First-principles data

Calculations on GeNi2Si5Sr2 (Amm2, orthorhombic) (at 2 GPa) with r²SCAN+rVV10 yield a DOS near E_F (about ±0.2 eV) of 0.285 states/eV per atom.
With r²SCAN+D3(BJ), we obtain for TeO3 (R-3c) (+3% uniaxial strain along [0001]) a calculated energy gap of 1.8 eV. When unstrained TeO3 (R-3c) is measured, the band gap is 3.1 eV (reanalysis of a published diffuse reflectance spectrum).